How well do first-principles methods describe BaSm2CoO5 (Immm)?

Volume: experiment: 14.54 Å³/atom (diffraction) | calculated: hybrid DFT (HSE06) 14.45 Å³/atom; r²SCAN+U 14.53 Å³/atom; DFT (PBE) 14.61 Å³/atom